First-principles data

According to DFT-PBEsol, Be3 Hg1 Se3 Te1 (P3m1) has a DOS near E<sub>F</sub> (about ±0.2 eV) of 0.352 states/eV per atom.
According to LDA (VWN), Mo1 P2 Si2 Ta1 (P4mm) has a DOS near E<sub>F</sub> (about ±0.2 eV) of 0.352 states/eV per atom.
According to DFT-r2SCAN, Al1 Cu1 (Cmcm) has a DOS near E<sub>F</sub> (about ±0.2 eV) of 0.268 states/eV per atom, an average Fermi velocity of 9.998 10⁵ m/s, a Drude ħω_p (rms average over x, y and z) of 8.300 eV and a ⟨ρλ⟩ (orientational average) of 8.695 10⁻¹⁶ Ω m².
According to BEEF-vdW, MnAl (manganese aluminum) (P4/mmm) (at 15 GPa) (remark: doubtful: the cells may differ in a second way, such as a distortion that only some of them made, so their differences needn't come from the stated change) has a DOS near E<sub>F</sub> (about ±0.2 eV) of 1.029 states/eV per atom and an average Fermi velocity of 2.701 10⁵ m/s.
At the rev-vdW-DF2 level, AgAlTe<sub>2</sub> (silver aluminum telluride) (Pmn2<sub>1</sub>) (biaxial ε<sub>∥</sub> = -0.8%, (100) plane) shows a DOS near E<sub>F</sub> (about ±0.2 eV) of 0.036 states/eV per atom, an E<sub>strain</sub> of 0.819 meV atom⁻¹ and a mean in-plane stress (negative in compression) of -0.495 GPa.
According to DFT-HSE06, BaSi<sub>2</sub> (barium disilicide) (P6/mmm) (biaxial ε<sub>∥</sub> = -2%, (11-20) plane) has a DOS near E<sub>F</sub> (about ±0.2 eV) of 0.496 states/eV per atom, an average Fermi velocity of 6.652 10⁵ m/s, an E<sub>strain</sub> of 3.138 meV atom⁻¹ and a mean in-plane stress (negative in compression) of -1.777 GPa.
At the TPSS level, Nb1 S2 Se2 Sn1 (P-6m2) (at 1 GPa) shows a DOS near E<sub>F</sub> (about ±0.2 eV) of 0.572 states/eV per atom.
At the DFT-HSE06 level, Co1 Mg1 (P4/mmm) shows a DOS near E<sub>F</sub> (about ±0.2 eV) of 0.376 states/eV per atom, a spin polarization near the Fermi level of -26.72 % and a maximum site-projected spin moment of 1.887 μ_B.
At the BEEF-vdW level, Ge2 S3 Te1 (Pm) (at the lattice parameters of Hf<sub>2</sub>S<sub>3</sub>Te) shows a DOS near E<sub>F</sub> (about ±0.2 eV) of 0.250 states/eV per atom.
According to WC, Ge1 Mn1 Sr1 (P4/nmm) has a DOS near E<sub>F</sub> (about ±0.2 eV) of 0.675 states/eV per atom, a spin polarization near the Fermi level of -28.89 % and a maximum site-projected spin moment of 2.211 μ_B. As measured, it has an ordered moment of 3.29 μB (for Mn, at a low temperature, by neutron diffraction).
According to DFT (LDA), Cu1 Ir2 Y2 (Immm) (at the lattice parameters of Y<sub>2</sub>Ir<sub>2</sub>Ag) has a DOS near E<sub>F</sub> (about ±0.2 eV) of 0.534 states/eV per atom.
According to r2SCAN+SOC, Ag5Pt (Pmmm) has a DOS near E<sub>F</sub> (about ±0.2 eV) of 0.289 states/eV per atom.
At the DFT-r2SCAN level, PdAuIn2 (P-3m1) (+1.5% biaxial strain in the (0001) plane) shows a DOS near E<sub>F</sub> (about ±0.2 eV) of 0.396 states/eV per atom, an average Fermi velocity of 9.743 10⁵ m/s, an E<sub>strain</sub> of 4.128 meV atom⁻¹ and a mean in-plane stress (negative in compression) of 2.033 GPa.
At the HISS level, TiGeSi (C2/m) shows a DOS near E<sub>F</sub> (about ±0.2 eV) of 0.340 states/eV per atom.
According to DFT-PBEsol, InPd5As (P4/mmm) has a DOS near E<sub>F</sub> (about ±0.2 eV) of 0.151 states/eV per atom.
At the DFT (LDA) level, SnSe (tin selenide) (I4/mmm) (at 2 GPa) shows a DOS near E<sub>F</sub> (about ±0.2 eV) of 0.185 states/eV per atom and an average Fermi velocity of 5.153 10⁵ m/s.
According to DFT-PBEsol, La2 Mg1 O6 V1 (R-3) has a DOS near E<sub>F</sub> (about ±0.2 eV) of 0.457 states/eV per atom, a spin polarization near the Fermi level of 100 % and a maximum site-projected spin moment of 0.789 μ_B.
At the optB86b-vdW level, Y2NiAuC (P4/mmm) shows a DOS near E<sub>F</sub> (about ±0.2 eV) of 0.653 states/eV per atom.
At the DFT-PBEsol level, HfCuP (P-6m2) shows a DOS near E<sub>F</sub> (about ±0.2 eV) of 0.097 states/eV per atom, a Hill shear modulus of 93.53 GPa, a Young's modulus E in the Hill approximation of 238.6 GPa, a c<sub>11</sub> of 310.4 GPa, a c<sub>12</sub> of 150.0 GPa and a c<sub>13</sub> of 114.0 GPa.
According to N12, Hf1 Ni2 Si2 (I4/mmm) has a DOS near E<sub>F</sub> (about ±0.2 eV) of 0.487 states/eV per atom.
At the rMS-RPBEl level, NbMoAgAl5 (Pmm2) shows a DOS near E<sub>F</sub> (about ±0.2 eV) of 0.332 states/eV per atom.
At the DFT-r2SCAN level, N3 Y1 Zr2 (I4/mmm) shows a DOS near E<sub>F</sub> (about ±0.2 eV) of 0.260 states/eV per atom.
According to DFT-HSE06, Ni6 Ta1 V1 (Cmmm) (uniaxial strain ε = +3% along [100]) has a DOS near E<sub>F</sub> (about ±0.2 eV) of 0.321 states/eV per atom, an E<sub>strain</sub> of 9.022 meV atom⁻¹ and a uniaxial tensile stress (negative in compression) of 8.413 GPa.
At the DFT-PBEsol level, inverse Heusler Mn2RuSn (F-43m) (remark: doubtful) shows a DOS near E<sub>F</sub> (about ±0.2 eV) of 0.558 states/eV per atom, an average Fermi velocity of 1.883 10⁵ m/s, a spin polarization near the Fermi level of 84.21 % and a maximum site-projected spin moment of 3.177 μ_B.